Simulation summary

Ba4Ga3Si (Pmm2) | r2SCAN | calculated band gap Eg 0.00 eV
In2AsP (P-4m2) | r2SCAN | crystallographic density Dx 5.15 g cm⁻³ | E_compound − E_competing phases 6 meV per atom | E_coh 3.14 eV per atom
FeV12Ge3 (#47) | r2SCAN | formation energy from the elements -0.30 eV per atom
Ca2YNbO6 (P21/c) | r2SCAN | formation energy from the elements -3.39 eV per atom
La4Ti3O12 (R-3) | HSEsol | cell volume per atom 11.9 Å³/atom; vs observed: volume = 12.33 Å³/atom (diffraction)
TiSnO4 (Pmn21) | r2SCAN | formation energy from the elements -2.57 eV per atom
MgSbO3 (#146) | HSE06 | calculated band gap Eg 3.03 eV
Ga2BaGeS6 (#143) | r2SCAN | formation energy from the elements -1.09 eV per atom
ZrHf3N (#10) | r²SCAN+rVV10 | cell volume per atom 18.5 Å³/atom
LiMnI3 (R-3) | r²SCAN+U | modulus of rigidity 10 GPa | Young's modulus of elasticity 27 GPa
GaMn4Sr7Sb4O24 (#1) | HSE06 | calculated band gap Eg 1.09 eV
Zn2PtHf(311) surface (#225) | r2SCAN | γ_surf 1.28 J/m²
Zn2MgP2 (#164) | r2SCAN | modulus of rigidity 44 GPa | Young's modulus of elasticity 111 GPa
GaMg2AsN4 (#31), start: r²SCAN | GW (G0W0 from r²SCAN) | calculated band gap Eg 4.02 eV
GaY2Te (#194) | r²SCAN+rVV10 | formation energy from the elements -1.03 eV per atom
SnHfSrBaO6 (#216) | r²SCAN+rVV10 | cell volume per atom 13.9 Å³/atom